[PBEsol] W2TaSi6 (Fmmm): room-temperature resistivity = 17 uOhm cm
[PBEsol] SrZn (Cmcm): room-temperature resistivity = 36 uOhm cm
[PBEsol] TiTaAl2 (Cmmm): room-temperature resistivity = 18 uOhm cm
[PBEsol] LaPd2Ga (P6_3/mmc), on the lattice of ScPd2Ga: room-temperature resistivity = 16 uOhm cm
[PBEsol] Mg2Pd (I4/mcm): room-temperature resistivity = 7 uOhm cm
[PBEsol] Cu6SnSb (Fm-3m): room-temperature resistivity = 7 uOhm cm
[PBEsol] RhCu2Al2 (Cm): room-temperature resistivity = 19 uOhm cm
[r²SCAN] HfW2N2 (Immm): room-temperature resistivity = 31 uOhm cm
[r²SCAN] HfTi2AlC4 (Pmmm): room-temperature resistivity = 24 uOhm cm
[PBEsol] ZrCuAl (P-6m2): room-temperature resistivity = 61 uOhm cm
[PBEsol] TiCu2Zn (Fm-3m): room-temperature resistivity = 18 uOhm cm
[PBEsol] Ta3W2Ru (P4/mmm): room-temperature resistivity = 11 uOhm cm
[r²SCAN] MoTa2W3 (P-3m1): room-temperature resistivity = 4 uOhm cm
[PBEsol] W2Ru3Al3 (P-6m2): room-temperature resistivity = 56 uOhm cm
[PBEsol] Cu3Sn (I4/mmm): room-temperature resistivity = 6 uOhm cm [experimental value: Cu3Sn (Cmcm): resistivity = 8.93 μΩ cm (polycrystal, 295 K, van der Pauw)]
[PBEsol] HfRh4Zn2Ga (P4/mmm): room-temperature resistivity = 8 uOhm cm
[r²SCAN] YScSe2 (R3m) (remark: doubtful): room-temperature resistivity = 61 uOhm cm
[PBEsol] Ta2WIr (Fm-3m): room-temperature resistivity = 27 uOhm cm
[r²SCAN] LaRuRh2B (P4/mmm), on the lattice of ScRuRh2B: room-temperature resistivity = 13 uOhm cm
[PBEsol] RuIr7 (Fm-3m): room-temperature resistivity = 5 uOhm cm
[r²SCAN] Ir2ZnGa (P4/mmm), on the lattice of Ir2ZnAl: room-temperature resistivity = 3 uOhm cm
[PBEsol] MgAgInGa (Cm): room-temperature resistivity = 13 uOhm cm
[r²SCAN] Hf3ZrC4 (I4/mmm): room-temperature resistivity = 15 uOhm cm
[PBEsol] BaSrGa2Si2 (P4mm): room-temperature resistivity = 44 uOhm cm
[PBEsol] WTiPd4 (P4/mmm): room-temperature resistivity = 18 uOhm cm
[PBEsol] Ni6SiSb (P4/mmm): room-temperature resistivity = 21 uOhm cm
[PBEsol] tin monoarsenide (P6_3/mmc): room-temperature resistivity = 12 uOhm cm [experimental value: SnAs (Fm-3m): resistivity = 50 μΩ cm (298 K)]
[PBEsol] MgScPdCu (F-43m): room-temperature resistivity = 12 uOhm cm
[r²SCAN] LaPtP (P-6m2): room-temperature resistivity = 68 uOhm cm
[PBEsol] PdRh2Ga3 (P4/mmm): room-temperature resistivity = 26 uOhm cm
[PBEsol] WVPd4 (P4/mmm): room-temperature resistivity = 13 uOhm cm
[r²SCAN] CaNiGa2 (Cmcm): room-temperature resistivity = 18 uOhm cm